Calculated properties

At the DFT-r2SCAN level, Sc3NiSi3 [C2/m, No. 12] shows a density of 3.95 g/cm³, an energy above competing phases of -1 meV/atom, a cohesive energy of 5.28 eV/atom and a states at Fermi level of 0.47 per eV per atom.
At the DFT-HSE06 level, NaP [P212121, No. 19] shows a calculated band gap of 1.55 eV.
At the r²SCAN, harmonic level, melilite-type Sr2ZnGe2O7 shows a lowest optical phonon at Γ (negative if imaginary) by r2SCAN of 62 cm⁻¹, a highest phonon at Γ without the LO shift by r2SCAN of 853 cm⁻¹, a lowest phonon among the waves that double the cell (negative if imaginary) by r2SCAN of 41 cm⁻¹, a most imaginary phonon (negative, or 0 if there is none) by r2SCAN of 0 cm⁻¹, a top of the phonon spectrum by r2SCAN of 863 cm⁻¹ and a mean phonon frequency by r2SCAN of 343 cm⁻¹.
At the DFT-HSE06 level, CuGa3P2Se2 [Cmm2] shows an energy of formation of -0.53 eV per atom.
Measurements on CuFeO2 (R-3m) find a highest zone-centre phonon of 692.3 cm⁻¹ (rhombohedral delafossite, single crystal, Raman spectroscopy). According to r²SCAN+U, delafossite CuFeO2 [R-3m] has a highest vibration at Γ, without the longitudinal shift of 684 cm⁻¹, a share of the strongest infrared line in the strength of all of 76 %, a strength of the strongest infrared line of 1986 km/mol per formula unit, a strength per volume of all the infrared lines of 57.35 km/mol per Å³ and a frequency of the strongest infrared line of 345 cm⁻¹.
At the Boltzmann equation in r²SCAN level, Li3NbO4 [I-43m, No. 217] shows a mean width of the phonons, as a share of their frequency, at 300 K by the Boltzmann equation in r2SCAN of 3.78 %.
At the r²SCAN, from the optical spectrum level, Ti5VCo4 [P4/mmm, No. 123] shows a plasma energy of the free electrons of 3.39 eV.
According to DFT-r2SCAN, the (001) Pt8Ga2As surface [P4/mmm, No. 123] has a work function of 5.40 eV.
According to BSE on r²SCAN, Ba2CuO2I [P21/m] has a linear dichroism of the O K edge of 2.01 Mb and a depth of the O K edge's first peak under the conduction band by the Bethe-Salpeter equation of 1.1 eV.
According to DFT-r2SCAN, Y3FeAl3Si2 [P-62m] has a net moment of 0.00 μB per atom.
According to BSE on r²SCAN, Na2Pb3S4 [C2/m, No. 12] (element: S, site: S2) has a depth of the S K edge's first peak under the conduction band by the Bethe-Salpeter equation of -1.5 eV and a linear dichroism of the S K edge of 0.20 Mb.
At the an optimally tuned hybrid with spin-orbit coupling level, SrP [P-62m, No. 189] shows a calculated band gap of 1.45 eV.
At the r²SCAN's bands fitted to HSE06's (with spin-orbit coupling) level, Li2WO4 [Fd-3m, No. 227] (temperature: 600, bands: hse06, carriers: electrons, doping: 19) shows a band gap of the bands used, in HSE06 with spin-orbit coupling of 6.34 eV.
At the r²SCAN+U level, LiFeF3 [Cmc21, No. 36] shows an energy of formation of -2.77 eV per atom.
At the G0W0 with the Bethe-Salpeter equation (from r²SCAN) level, monoclinic ScOF [P21/c] shows an energy of the lowest direct exciton by G0W0 and the Bethe-Salpeter equation of 6.21 eV and a calculated binding energy of the exciton that the optical gap counts of 1.37 eV.
According to DFT-HSE06, Ba3Mo2O9 [R-3c] has a calculated least direct gap of 4.40 eV, a calculated band gap with spin-orbit coupling of 4.35 eV, a density of 5.98 g/cm³ and an energy above competing phases of 23 meV/atom.